{"compound": "CsRbTlBi", "space_group": "Imm2", "method": "r²SCAN", "volume per atom [Å^3/atom]": 45.4}
{"compound": "La2PdIn2", "space_group": "No. 12", "method": "r²SCAN", "volume per atom [Å^3/atom]": 29.0}
{"compound": "Ir2Co3Ag", "space_group": "No. 25", "method": "PET-OMat-S (machine-learned potential)", "volume per atom [Å^3/atom]": 13.4}
{"compound": "Ti3TaIn2", "space_group": "No. 164", "method": "MACE-MPA-0 (machine-learned potential)", "volume per atom [Å^3/atom]": 18.2}
{"compound": "Fr2PdH6", "space_group": "No. 225", "method": "HSE", "volume per atom [Å^3/atom]": 21.7}
{"compound": "WAl", "space_group": "No. 129", "method": "r²SCAN", "volume per atom [Å^3/atom]": 15.3}
{"compound": "DyCuOSe", "space_group": "No. 129", "method": "r²SCAN", "remark": "not the ground state", "volume per atom [Å^3/atom]": 16.6}
{"compound": "CeNi2P2", "space_group": "No. 139", "method": "GGA-PBEsol", "volume per atom [Å^3/atom]": 14.1}
{"compound": "Zr2TiSnO8", "space_group": "No. 51", "method": "GGA-PBEsol", "volume per atom [Å^3/atom]": 12.0}
{"compound": "Ba5SrS6", "space_group": "No. 12", "method": "r²SCAN", "volume per atom [Å^3/atom]": 32.2}
{"compound": "In3Sb2", "space_group": "No. 164", "method": "PET-OMat-S (machine-learned potential)", "volume per atom [Å^3/atom]": 31.9}
{"compound": "Ca3Al2Si2", "space_group": "No. 71", "method": "CHGNet 0.3.0 (machine-learned potential)", "volume per atom [Å^3/atom]": 24.3, "experimental value": "volume 23.85 Å³/atom (diffraction)"}
{"compound": "Ti8ZnSb2", "space_group": "No. 12", "method": "r2SCAN+rVV10", "volume per atom [Å^3/atom]": 17.4}
{"compound": "RbK7H2Cl2Br4", "space_group": "No. 8", "method": "PET-OMat-S (machine-learned potential)", "volume per atom [Å^3/atom]": 34.0}
{"compound": "P4N6O", "space_group": "No. 58", "method": "r2SCAN+D3(BJ)-ATM", "volume per atom [Å^3/atom]": 13.0}
{"compound": "Rb2Na2Pb4Sb3As", "space_group": "No. 8", "method": "r²SCAN", "volume per atom [Å^3/atom]": 35.6}
{"compound": "V3Cr", "space_group": "P4/mmm", "method": "MACE-MPA-0 (machine-learned potential)", "volume per atom [Å^3/atom]": 12.8}
{"compound": "CoPt3Ni3", "space_group": "No. 8", "method": "EAM (force field)", "volume per atom [Å^3/atom]": 12.6}
{"compound": "MgSnP2O8", "space_group": "No. 12", "method": "MACE-MPA-0 (machine-learned potential)", "volume per atom [Å^3/atom]": 12.0}
{"compound": "ZnSe", "space_group": "No. 59", "method": "PET-OMat-S+D3(BJ) (machine-learned potential)", "volume per atom [Å^3/atom]": 24.5, "experimental value": "ZnSe (F-43m): volume 22.76 Å³/atom (diffraction)"}
{"compound": "ZnGeN2", "space_group": "R3m", "method": "GGA-PBEsol", "volume per atom [Å^3/atom]": 11.5, "experimental value": "ZnGeN2 (Pna21): volume 11.40 Å³/atom (diffraction)"}
{"compound": "MgLaRhSi2", "space_group": "No. 119", "method": "r²SCAN", "volume per atom [Å^3/atom]": 18.9}
{"compound": "CsRb2Cr3Se6", "space_group": "No. 8", "method": "r²SCAN", "volume per atom [Å^3/atom]": 25.4}
{"compound": "CsGaBiH", "space_group": "No. 156", "method": "r²SCAN", "volume per atom [Å^3/atom]": 30.1}
{"compound": "W4Os8Ga3Sn", "space_group": "No. 139", "method": "GGA-PBEsol", "volume per atom [Å^3/atom]": 14.6}
{"compound": "GdPd2Ga3", "space_group": "No. 191", "method": "GGA-PBEsol", "volume per atom [Å^3/atom]": 17.1}
{"compound": "HfTiS2", "space_group": "No. 44", "method": "PET-OMAD-S (machine-learned potential)", "volume per atom [Å^3/atom]": 15.6}
{"compound": "Ti2RuB2", "space_group": "No. 127", "method": "SevenNet-l3i5 (machine-learned potential)", "volume per atom [Å^3/atom]": 11.2}
{"compound": "MoRu4Ni3", "space_group": "No. 25", "method": "HSE", "volume per atom [Å^3/atom]": 12.5}
{"compound": "Pb4Sn2S2TeSe3", "space_group": "No. 38", "method": "r²SCAN", "volume per atom [Å^3/atom]": 29.6}
{"compound": "Sr4Sn3Si", "space_group": "No. 25", "method": "MACE-MPA-0 (machine-learned potential)", "volume per atom [Å^3/atom]": 33.1}
{"compound": "Pd2TeSe6", "space_group": "P-31m", "method": "GGA-PBEsol", "volume per atom [Å^3/atom]": 20.8}